Q: What does PBEsol give for MoAlSi (P3212)?
A: The density of states within about 0.4 eV of the Fermi energy is 0.448 states/eV per atom.

Q: What does PW91 give for the (001) face of bcc Au (14.9 Å film)?
A: The E_vac − EF is 5.0 eV.
As measured, Au (fcc, Fm-3m) has a work function of 5.47 eV (single crystal, (001) face).

Task: estimate the PBEsol result for Cu substituting for Cd (site 1 of 4) in Cd6SSe5 (R3) (1 in 12) (remark: doubtful).
Answer: net μ_spin per cell 0.481 μB and max. atomic spin moment ms 0.142 μB

Task: estimate the PBEsol result for orthorhombic SnC2SiO8 (No. 44).
Answer: formation energy from the elements -1.6 eV/atom

Q: What does MACE-MPA-0 (machine-learned potential) give for Ru4GeSi3 (R3)?
A: The stiffness matrix element C44 is 97.08 GPa and the νH is 0.240.

Q: What does PBEsol give for BaLu2Zr (P-6m2)?
A: The mean atomic volume is 30 Å³ per atom.

Task: estimate the r²SCAN result for the (11-20) face of trigonal SnGe (No. 156) (4.3 Å film, hydrogen-capped).
Answer: ionization potential 5.1 eV

Task: estimate the r²SCAN result for an atomically thin sheet of Pt2Pd2Se4TeS3.
Answer: mean nearest-neighbor separation 2.326 Å, vertical distance between the top and bottom atoms 1.886 Å, a 8.041 Å, unit-cell parameter b 8.084 Å, average nearest-neighbor distance around S (CN = 3) 2.308 Å and average nearest-neighbor distance around Te (CN = 3) 2.569 Å

Task: estimate the PBEsol result for cubic CaAu5 (No. 216).
Answer: a 7.720 Å
As measured, it has a = 7.747 Å (powder).

Q: What does LDA give for the (11-20) face of trigonal CaBe2As2 (No. 164) (9.5 Å film)?
A: The specific surface energy is 0.9 J m-2.

Task: estimate the r²SCAN result for a P dopant on a Te site in a sheet of Hf3S2Se2Te2 (1 in 6).
Answer: energy of substitution 0.8 eV

Task: estimate the PBEsol result for the (0001) face of α-Ga2O3 (No. 167) (6.7 Å film).
Answer: specific surface energy 1.0 J m-2